Computed values

Fe$_7$Zr$_6$(10-11) slab in R-3m, 8.5 Å film by DFT (PBEsol) => net spin moment 0.77 μB per atom
Zn$_{12}$Ru$_3$Fe in Amm2 by r2SCAN meta-GGA => net spin moment 0.24 μB per atom
FeF$_2$, (001) film, about 10 Å thick, with H for the outermost F by HSE12s => net spin moment 1.33 μB per atom
SmN in Fm-3m by r²SCAN+SOC => net spin moment 2.49 μB per atom; vs measured: net moment 0.0175 μB/atom (roughly, with spin and orbital parts nearly cancelling)
DySI in Pmmn by r²SCAN+D3(BJ) (remark: not the ground state) => net spin moment 1.67 μB per atom
WMoY$_5$S$_{12}$ in C2 by DFT (PBEsol) (remark: doubtful: a missing or small moment may come from starting with too little spin, or none) => net spin moment 0.04 μB per atom
Mn$_2$YSi$_2$ in I4/mmm by PBEsol+SOC => net spin moment 0.68 μB per atom
Al$_4$Co$_3$Pt in Im-3m by r2SCAN meta-GGA => net spin moment 0.24 μB per atom
Pt$_3$Pd$_2$Fe$_4$ in Fmm2 by DFT (PBEsol) => net spin moment 1.44 μB per atom
IrIn2O6 in P42/mnm, (001) surface, 9.8 Å film by DFT-LDA => net spin moment 0.00 μB per atom
inverse Heusler CoMn$_2$Ge(110) slab in F-43m, 6.0 Å film by r2SCAN meta-GGA (remark: doubtful: the run may have ended in a false, metastable or unconverged electronic or spin state) => net spin moment 2.05 μB per atom
Mn2FeSn in F-43m, (110) surface, 4.2 Å film by r²SCAN+rVV10 => net spin moment 2.77 μB per atom
TiCrIrZn in F-43m by DFT (PBEsol) => net spin moment 0.73 μB per atom
CoRuHf$_4$ in P4/mmm by DFT (PBEsol) => net spin moment 0.03 μB per atom
Ag2PbMnCl6 in R-3, (10-10) surface, 7.7 Å film by HSE06 hybrid DFT => net spin moment 0.50 μB per atom
CoFe$_2$Mn, (11-20) film, about 7 Å thick by DFT (PBEsol) (remark: doubtful) => net spin moment 1.07 μB per atom
GaPu$_3$(111) slab in Pm-3m, 10.3 Å film by EV93 (remark: not the ground state) => net spin moment 4.41 μB per atom
CoGe(100) slab in Pnma, 13.4 Å film by HSE06 hybrid DFT (remark: doubtful: the cells may be in different spin or electronic states, so their differences needn't come from the stated change) => net spin moment 0.58 μB per atom
CdFe$_4$Ta in F-43m by DFT (PBEsol) => net spin moment 0.98 μB per atom
VSe2 in R3m by LDA+SOC => net spin moment 0.24 μB per atom
RhPtNi2 in I-4m2, (100) surface, 3.6 Å film by optB88-vdW => net spin moment 0.67 μB per atom
Al$_2$Co$_3$Ti$_5$ in P4/mmm by DFT (PBEsol) (remark: doubtful: it relaxed to a cell whose proportions differ from the given one's by over 8%) => net spin moment 0.15 μB per atom
CoIr$_2$(100) slab in C2/m, 4.7 Å film by BLYP => net spin moment 0.54 μB per atom
MnPd4Cu2Ni2 in Imm2 by HSE06 hybrid DFT => net spin moment 0.73 μB per atom